Computed values

According to SevenNet-l3i5 (machine-learned potential), ordered CuIn0.5Al0.5O2 (P-3m1, no. 164) has a volume of 12.1 Å³ per atom. At the GGA-PBE level, ordered Ge2.5Si0.5N4 (F-43m, no. 216) shows an energy of formation of -0.05 eV per atom. In experiments on CrSi2 (P6422), the smallest direct gap is 0.67 eV (optical absorption). At the LDA level, CrSi2 (P6422, no. 181) shows a calculated smallest direct gap of 0.502 eV. In experiments on unstrained BaTiO3 (P4mm), the smallest direct gap is 3.05 eV (298 K, optical absorption). At the HSE06 level, tetragonal BaTiO3 (P4mm, no. 99) (+2% uniaxial strain along [100]) shows a calculated smallest direct gap of 3.664 eV. According to GW (G₀W₀@PBE), GeSiN2O (P21) has a calculated smallest direct gap of 5.730 eV. According to HSE06, Zr2Sn3O10 (Cmmm, no. 65) has a calculated band gap of 3.90 eV. At the vdW-DF2 level, PdNb2S3Se3 (Cm) (-1.6% uniaxial strain along [010]) shows a density of states within about 0.2 eV of the Fermi level of 0.139 states/eV per atom, an energy relative to the unstrained cell of 2.371 meV/atom and a uniaxial stress, positive in tension of -2.095 GPa. At the PET-OMat-S+D3(BJ) (machine-learned potential) level, SnPt2S6 (P-3m1, no. 164) (-1% biaxial strain in the (0001) plane) shows an energy relative to the unstrained cell of 2.247 meV/atom and a mean in-plane stress, positive in tension of -1.945 GPa. At the GGA-PBEsol level, Lu2ScGa9 (P-3m1) shows a calculated band gap of 0.00 eV. At the SevenNet-l3i5 (machine-learned potential) level, HfTaC (P3m1, no. 156) (remark: doubtful: the cell is unstable against strain in DFT) shows a shear modulus (Hill average) of 79.12 GPa, a Young's modulus (Hill average) of 209.5 GPa, an elastic constant C11 of 322.9 GPa, an elastic constant C12 of 129.2 GPa, an elastic constant C13 of 139.9 GPa and an elastic constant C33 of 319.6 GPa. Experiment gives unstrained NiGe (Pnma) a volume of 13.40 Å³/atom (diffraction). At the PET-MAD-S 1.6 (machine-learned potential) level, MnP-type NiGe (+3% biaxial strain in the (001) plane) shows a volume of 13.6 Å³ per atom. At the SevenNet-l3i5 (machine-learned potential) level, Ag6GaSb (Pmm2) (-2.25% uniaxial strain along [100]) shows an energy relative to the unstrained cell of 1.029 meV/atom and a uniaxial stress, positive in tension of -0.813 GPa.